Q: What does PET-MAD-S 1.6 (machine-learned potential) give for Li3Sn (Fm-3m)?
A: The bulk modulus is 30 GPa.

Task: estimate the GGA-PBEsol result for TiAu2In (P4/mmm).
Answer: volume 17.9 Å³/atom
Experiment gives TiAu2In (Fm-3m) a volume of 17.38 Å³/atom (diffraction).

Q: What does r²SCAN give for FrRb2VTe4 (I-42m) (on the lattice of FrRb2TaTe4)?
A: The electron effective mass is 1.07 m_e.

Q: What does AM05 give for Au4Ga3Bi3 (P3m1) (on the lattice of Au4Ga3Sb3)?
A: The density of states within about 0.2 eV of the Fermi level is 0.356 states/eV per atom.

Task: estimate the GGA-PBEsol result for Pd6AuPt (P4/mmm).
Answer: volume 14.9 Å³/atom

Task: estimate the HSE result for Fe3Ru2Pt4Ni3 (P2/m) (remark: not the ground state; doubtful: it includes the strain energy of another functional's geometry).
Answer: formation energy -0.29 eV/atom

Task: estimate the GGA-PBEsol result for NiW (Pm-3m) (on the lattice of NiMn).
Answer: magnetic moment 0.00 μB/atom

Task: estimate the HSEsol result for S (Cmcm).
Answer: calculated band gap 1.99 eV
Measurements on S (Fddd) find a band gap of 2.5 eV.